compound & space group & case & method & remark & calculated band-gap energy [eV] & experimental value \\
\hline
orthorhombic CoPt2Ni & Cmmm, orthorhombic & biaxially strained by +2% in the (010) plane & PBEsol & - & 0.00 & - \\
monoclinic Ga6P4SbAs & Pm, monoclinic & (001) plane strained biaxially by -3.6%, remaining dimensions unchanged & PBEsol & - & 0.26 & - \\
hexagonal BAs & P63/mmc, hexagonal & - & PBE0 & doubtful: the run may have ended in a false, metastable or unconverged electronic or spin state & 0.00 & BAs (F-43m): band gap = 1.8 eV (approximate value) \\
W3MoTe8 & Pm & at 4 GPa & PBEsol & - & 0.00 & - \\
orthorhombic InB7N8 & Amm2, orthorhombic & 1 GPa & PBE & - & 1.01 & - \\
monoclinic In4SeS3 & Pm, monoclinic & +1.2% shear deformation between [001] and [010] & WC & doubtful: the k-points may have missed a band edge, or a crossing of bands & 0.77 & - \\
InBiSTe2 & - & sheet & HSEsol & - & 1.01 & - \\
cubic NaI & Fm-3m, cubic & ε = -4.5% along [111], all other strain components zero & HSEsol & - & 4.62 & unstrained NaI (Fm-3m): band gap = 5.8 eV \\
monoclinic PbHg2Zn2O5 & C2/m, monoclinic & - & AM05 & - & 0.18 & - \\
cubic LiMn2S4 & Fd-3m, cubic & - & PBE & - & 0.00 & - \\
cubic YLi3 & Fm-3m, cubic & - & WC & - & 0.00 & - \\
ScB3N4 & P3m1 & - & PBE0 & - & 3.38 & - \\
face-centered cubic Ag & - & - & PBE & - & 0.00 & band gap = 0 eV (a metal, no gap) \\
tetragonal La8O8STe3 & P4/mmm, tetragonal & - & PBE & - & 2.02 & - \\
Ge7Si & Cmm2 & +1% biaxial strain in the (001) plane & r2SCAN & - & 0.19 & - \\
BiSb5Se3Te6 & - & 2D sheet, uniaxially strained by +1.5% along a shortest lattice vector & revPBE+D3(BJ) & - & 0.64 & - \\
trigonal Si5C3Ge2 & P3m1, trigonal & - & PBE & - & 0.00 & - \\
PbZnNCl & P3m1 & - & PBE0 & - & 2.79 & - \\
Cd2PtZn & P4/mmm & - & RPBE & - & 0.00 & - \\
rhombohedral Ga5P3As2 & R3m, rhombohedral & - & PBEsol & - & 1.02 & GaAs0.4P0.6 (alloy, F-43m): band gap = 2.1 eV (300 K) \\
trigonal CaZn5O6 & P3m1, trigonal & - & HSEsol & - & 2.40 & - \\
orthorhombic AgCuS & Cmcm, orthorhombic & ε = +2.4% along [100], all other strain components zero & HSEsol & - & 1.26 & unstrained AgCuS (room-temperature orthorhombic (beta), Cmc21): band gap = 0.9 eV (optical diffuse reflectance) \\
tetradymite-type Bi2SeTe2 & - & - & TPSS & - & 0.15 & band gap = 0.3 eV \\
trigonal SiSn & P3m1, trigonal & biaxially strained by -0.5% in the (0001) plane & PBE & - & 0.26 & - \\
trigonal In3BN4 & P3m1, trigonal & - & PBE0 & - & 1.94 & - \\
quartz (SiO2) & P3221, trigonal & biaxially strained by -3% in the (0001) plane & HSE06@PBE & - & 7.68 & unstrained SiO2 (P3121): band gap = 8.6 eV (XPS valence edge plus core-level electron energy loss onset) \\
vacancy-ordered double perovskite Cs2TeCl6 & - & - & HSE06@PBE & - & 3.42 & optical gap = 2.51 eV (powder, optical absorption edge) \\
cubic SnTiO3 & Pm-3m, cubic & keeping the PbTiO3 lattice & GLLB-SC & - & 2.17 & unstrained SnTiO3 (R-3): band gap = 1.82 eV (powder, diffuse reflectance) \\
monoclinic HfTiZr2S8 & C2/m, monoclinic & - & rSCAN & - & 0.39 & - \\
rhombohedral LiNaClBr & R3m, rhombohedral & (0001) plane strained biaxially by +3%, remaining dimensions unchanged & r2SCAN & - & 5.17 & - \\
orthorhombic SiGe & Pmm2, orthorhombic & biaxially strained by +1.6% in the (001) plane & mBJ & - & 0.93 & Si0.5Ge0.5 (alloy, amorphous): optical gap = 1.43 eV (film, hydrogenated a-Si,Ge:H, about 50 at.% Ge, magnetron sputtered, Tauc plot) \\
Bi4O3Se3 & - & sheet & GLLB-SC & - & 1.63 & - \\